{"formula": "NiPdGeSi", "sg": "Pm, #6", "xc": "MACE-MPA-0 (machine-learned potential)", "shear modulus (Hill average) [GPa]": 58.73, "Young's modulus (Hill average) [GPa]": 153.9}
{"formula": "Au₂MnBa", "sg": "P4/mmm, #123", "xc": "SevenNet-0 (machine-learned potential)", "shear modulus (Hill average) [GPa]": 10.80, "Young's modulus (Hill average) [GPa]": 30.25, "elastic constant C11 [GPa]": 62.10, "elastic constant C12 [GPa]": 35.49, "elastic constant C13 [GPa]": 44.75, "elastic constant C33 [GPa]": 97.46}
{"formula": "ZnCl2", "sg": "R-3m", "xc": "vdW-DF-C09", "shear modulus (Hill average) [GPa]": 18.59, "Young's modulus (Hill average) [GPa]": 47.12, "elastic constant C11 [GPa]": 88.12, "elastic constant C12 [GPa]": 28.32, "elastic constant C13 [GPa]": 15.11}
{"formula": "Al₂WTaN₄", "sg": "P3m1, #156", "xc": "PET-MAD-S 1.6 (machine-learned potential)", "shear modulus (Hill average) [GPa]": 120.3, "Young's modulus (Hill average) [GPa]": 309.2, "elastic constant C11 [GPa]": 398.9, "elastic constant C12 [GPa]": 159.5, "elastic constant C13 [GPa]": 124.3, "elastic constant C33 [GPa]": 562.3}
{"formula": "Na3LiCl4", "sg": "P-43m", "xc": "PET-OMAD-S (machine-learned potential)", "shear modulus (Hill average) [GPa]": 3.16, "Young's modulus (Hill average) [GPa]": 8.99, "elastic constant C11 [GPa]": 21.12, "elastic constant C12 [GPa]": 17.73, "elastic constant C44 [GPa]": 4.80}
{"formula": "Mg3ZnF8", "sg": "Immm", "xc": "SevenNet-l3i5 (machine-learned potential)", "shear modulus (Hill average) [GPa]": 45.38, "Young's modulus (Hill average) [GPa]": 116.6, "highest zone-centre vibration of the computed cell [cm⁻¹]": 493.6, "energy relative to the Cmmm order [meV/atom]": 1.468}
{"formula": "Al2MoO6", "sg": "P-31m", "xc": "PET-OMat-S (machine-learned potential)", "shear modulus (Hill average) [GPa]": 159.1, "Young's modulus (Hill average) [GPa]": 386.9, "elastic constant C11 [GPa]": 418.9, "elastic constant C12 [GPa]": 130.1, "elastic constant C13 [GPa]": 139.8, "elastic constant C33 [GPa]": 386.3}
{"formula": "rock-salt HfN", "sg": "Fm-3m", "xc": "PET-OMat-S (machine-learned potential)", "shear modulus (Hill average) [GPa]": 135.1, "Young's modulus (Hill average) [GPa]": 344.3, "elastic constant C11 [GPa]": 521.8, "elastic constant C12 [GPa]": 120.9, "elastic constant C44 [GPa]": 103.2, "Poisson's ratio (Hill average)": 0.275, "lab value": "shear modulus 202 GPa (cubic), Young's modulus 420 GPa (ceramic, 298 K, 5% porosity), C11 679 GPa (295 K, neutron scattering), C12 119 GPa (295 K, neutron scattering), C44 150 GPa (295 K, neutron scattering), Poisson's ratio 0.28 (sound velocity)"}
{"formula": "NiCu7", "sg": "C2/m", "xc": "EAM (force field)", "shear modulus (Hill average) [GPa]": 53.23, "Young's modulus (Hill average) [GPa]": 142.4}
{"formula": "ordered Sn₀.₁₂₅Si₀.₈₇₅", "sg": "P-43m, #215", "case": "in the unit cell of Si₇Ge", "xc": "GFN1-xTB (tight binding)", "shear modulus (Hill average) [GPa]": 38.24, "Young's modulus (Hill average) [GPa]": 101.8, "elastic constant C11 [GPa]": 138.5, "elastic constant C12 [GPa]": 80.75, "elastic constant C44 [GPa]": 46.14, "Poisson's ratio (Hill average)": 0.330}
{"formula": "ordered Mg₀.₅Cd₀.₅S₀.₅Se₀.₅", "sg": "Pmm2, #25", "xc": "PET-OMat-S (machine-learned potential)", "shear modulus (Hill average) [GPa]": 16.62, "Young's modulus (Hill average) [GPa]": 44.79, "Poisson's ratio (Hill average)": 0.347, "longitudinal speed of sound in a polycrystal [km/s]": 4.270, "transverse speed of sound in a polycrystal [km/s]": 2.066, "elastic Debye temperature [K]": 232.2}
{"formula": "FeCo3Pt2", "sg": "P3m1", "xc": "EAM (force field)", "shear modulus (Hill average) [GPa]": 53.41, "Young's modulus (Hill average) [GPa]": 147.0, "elastic constant C11 [GPa]": 268.3, "elastic constant C12 [GPa]": 182.0, "elastic constant C13 [GPa]": 146.0, "elastic constant C33 [GPa]": 298.1}
{"formula": "GaSc₅N₆", "sg": "P3m1, #156", "case": "in the unit cell of In₅GaN₆", "xc": "MACE-MPA-0+D3(BJ) (machine-learned potential)", "shear modulus (Hill average) [GPa]": 46.37, "Young's modulus (Hill average) [GPa]": 118.2, "elastic constant C11 [GPa]": 164.2, "elastic constant C12 [GPa]": 64.19, "elastic constant C13 [GPa]": 54.71, "elastic constant C33 [GPa]": 120.3}
{"formula": "hcp Na", "xc": "MACE-MPA-0 (machine-learned potential)", "shear modulus (Hill average) [GPa]": 3.28, "Young's modulus (Hill average) [GPa]": 8.63, "elastic constant C11 [GPa]": 12.85, "elastic constant C12 [GPa]": 7.18, "elastic constant C13 [GPa]": 3.63, "elastic constant C33 [GPa]": 16.05, "lab value": "Na (Im-3m): shear modulus 2.53 GPa; Na (bcc, Im-3m): Young's modulus 6.8 GPa (298 K)"}
{"formula": "AlSc₃O₆", "sg": "Cm, #8", "xc": "MACE-MPA-0+D3(BJ) (machine-learned potential)", "shear modulus (Hill average) [GPa]": 53.49, "Young's modulus (Hill average) [GPa]": 142.6, "Poisson's ratio (Hill average)": 0.333, "longitudinal speed of sound in a polycrystal [km/s]": 7.769, "transverse speed of sound in a polycrystal [km/s]": 3.892, "elastic Debye temperature [K]": 565.7}
{"formula": "ordered Ba₀.₅Ca₀.₅Sb₂", "sg": "Pm, #6", "xc": "PET-OMat-S (machine-learned potential)", "shear modulus (Hill average) [GPa]": 17.55, "Young's modulus (Hill average) [GPa]": 44.38}
{"formula": "Nb2MnB2", "sg": "P4/mbm", "xc": "MACE-MPA-0 (machine-learned potential)", "shear modulus (Hill average) [GPa]": 164.6, "Young's modulus (Hill average) [GPa]": 413.4, "elastic constant C11 [GPa]": 450.8, "elastic constant C12 [GPa]": 162.9, "elastic constant C13 [GPa]": 214.8, "elastic constant C33 [GPa]": 461.6}
{"formula": "TiWHf₂O₈", "sg": "C2/m, #12", "xc": "PET-MAD-S 1.6 (machine-learned potential)", "shear modulus (Hill average) [GPa]": 79.16, "Young's modulus (Hill average) [GPa]": 212.3, "Poisson's ratio (Hill average)": 0.341, "longitudinal speed of sound in a polycrystal [km/s]": 6.233, "transverse speed of sound in a polycrystal [km/s]": 3.064, "elastic Debye temperature [K]": 450.4}
{"formula": "rocksalt ZnO", "xc": "PBE", "shear modulus (Hill average) [GPa]": 59.91, "Young's modulus (Hill average) [GPa]": 160.1, "elastic constant C11 [GPa]": 214.9, "elastic constant C12 [GPa]": 137.3, "elastic constant C44 [GPa]": 80.20, "lab value": "ZnO (P63mc): Young's modulus 123.5 GPa (polycrystal, 298 K); ZnO (wurtzite, P63mc): shear modulus 46.3 GPa (single crystal, 298 K, Hill average from single-crystal constants, ultrasonic pulse)"}
{"formula": "ordered WGe₀.₅Si₀.₅", "sg": "P-6m2, #187", "xc": "PET-MAD-S 1.6 (machine-learned potential)", "shear modulus (Hill average) [GPa]": 142.3, "Young's modulus (Hill average) [GPa]": 350.6, "elastic constant C11 [GPa]": 323.6, "elastic constant C12 [GPa]": 131.2, "elastic constant C13 [GPa]": 152.7, "elastic constant C33 [GPa]": 478.4}
{"formula": "VSiC₂", "sg": "P3m1, #156", "xc": "PET-OMat-S (machine-learned potential)", "shear modulus (Hill average) [GPa]": 81.68, "Young's modulus (Hill average) [GPa]": 215.5, "elastic constant C11 [GPa]": 344.4, "elastic constant C12 [GPa]": 113.8, "elastic constant C13 [GPa]": 127.7, "elastic constant C33 [GPa]": 363.4}
{"formula": "ordered Ta₀.₅Nb₀.₅Co₂", "sg": "F-43m, #216", "xc": "MACE-MPA-0 (machine-learned potential)", "shear modulus (Hill average) [GPa]": 77.15, "Young's modulus (Hill average) [GPa]": 209.1, "elastic constant C11 [GPa]": 331.0, "elastic constant C12 [GPa]": 195.2, "elastic constant C44 [GPa]": 84.03, "Poisson's ratio (Hill average)": 0.355}
{"formula": "cuprite (Cu₂O)", "xc": "MACE-MPA-0 (machine-learned potential)", "shear modulus (Hill average) [GPa]": 8.61, "Young's modulus (Hill average) [GPa]": 25.21, "elastic constant C11 [GPa]": 130.9, "elastic constant C12 [GPa]": 107.3, "elastic constant C44 [GPa]": 6.96, "Poisson's ratio (Hill average)": 0.464, "lab value": "shear modulus 10.35 GPa (Cu2O type, Hill average from single-crystal elastic constants, ultrasonic pulse), Young's modulus 30.12 GPa, C11 116.5 GPa (pulse-echo), C12 105 GPa, C44 10.9 GPa (4 K, ultrasonic pulse echo), Poisson's ratio 0.454 (single crystal, ultrasonic)"}
{"formula": "Ti₄Hf₃N₇", "sg": "C2/m, #12", "xc": "PET-OMAD-S (machine-learned potential)", "shear modulus (Hill average) [GPa]": 151.1, "Young's modulus (Hill average) [GPa]": 379.7, "Poisson's ratio (Hill average)": 0.257, "longitudinal speed of sound in a polycrystal [km/s]": 6.959, "transverse speed of sound in a polycrystal [km/s]": 3.982, "elastic Debye temperature [K]": 606.0}
{"formula": "SnC7", "sg": "P-43m", "xc": "PBE", "shear modulus (Hill average) [GPa]": 195.2, "Young's modulus (Hill average) [GPa]": 470.1, "elastic constant C11 [GPa]": 502.6, "elastic constant C12 [GPa]": 145.8, "elastic constant C44 [GPa]": 207.3}
{"formula": "ordered Zn₀.₅Cd₀.₂₅Hg₀.₂₅S", "sg": "P-42m, #111", "xc": "PET-OMat-S (machine-learned potential)", "shear modulus (Hill average) [GPa]": 24.18, "Young's modulus (Hill average) [GPa]": 63.84, "elastic constant C11 [GPa]": 77.81, "elastic constant C12 [GPa]": 48.76, "elastic constant C13 [GPa]": 49.63, "elastic constant C33 [GPa]": 81.20}
{"formula": "InCe₃O", "sg": "Pm-3m, #221", "xc": "MACE-MPA-0 (machine-learned potential)", "shear modulus (Hill average) [GPa]": 35.77, "Young's modulus (Hill average) [GPa]": 91.92, "elastic constant C11 [GPa]": 126.6, "elastic constant C12 [GPa]": 43.47, "elastic constant C44 [GPa]": 32.35, "Poisson's ratio (Hill average)": 0.285}
{"formula": "ordered In₀.₅Ga₀.₅N", "sg": "P-4m2, #115", "xc": "LDA", "shear modulus (Hill average) [GPa]": 77.10, "Young's modulus (Hill average) [GPa]": 201.0, "elastic constant C11 [GPa]": 299.7, "elastic constant C12 [GPa]": 66.84, "elastic constant C13 [GPa]": 141.1}
{"formula": "Fe7Ni", "sg": "Cmmm", "xc": "PET-OMat-S (machine-learned potential)", "shear modulus (Hill average) [GPa]": 62.67, "Young's modulus (Hill average) [GPa]": 163.5, "Poisson's ratio (Hill average)": 0.304, "longitudinal speed of sound in a polycrystal [km/s]": 5.219, "transverse speed of sound in a polycrystal [km/s]": 2.768, "elastic Debye temperature [K]": 409.1}
{"formula": "ordered Si₀.₅Ge₀.₅", "sg": "Imm2, #44", "xc": "Tersoff (force field)", "shear modulus (Hill average) [GPa]": 56.11, "Young's modulus (Hill average) [GPa]": 138.3, "Poisson's ratio (Hill average)": 0.233, "Vickers hardness (empirical estimate) [GPa]": 8.472, "longitudinal speed of sound in a polycrystal [km/s]": 6.401, "transverse speed of sound in a polycrystal [km/s]": 3.778}
{"formula": "SrSi₂", "sg": "P4₁32, #213", "xc": "PBEsol", "shear modulus (Hill average) [GPa]": 30.31, "Young's modulus (Hill average) [GPa]": 78.28, "elastic constant C11 [GPa]": 83.56, "elastic constant C12 [GPa]": 51.97, "elastic constant C44 [GPa]": 46.81, "Poisson's ratio (Hill average)": 0.291}
{"formula": "SnOS", "sg": "P2₁3, #198", "xc": "PBE", "remark": "doubtful", "shear modulus (Hill average) [GPa]": 11.68, "Young's modulus (Hill average) [GPa]": 33.57, "elastic constant C11 [GPa]": 103.8, "elastic constant C12 [GPa]": 81.70, "elastic constant C44 [GPa]": 12.10, "Poisson's ratio (Hill average)": 0.437}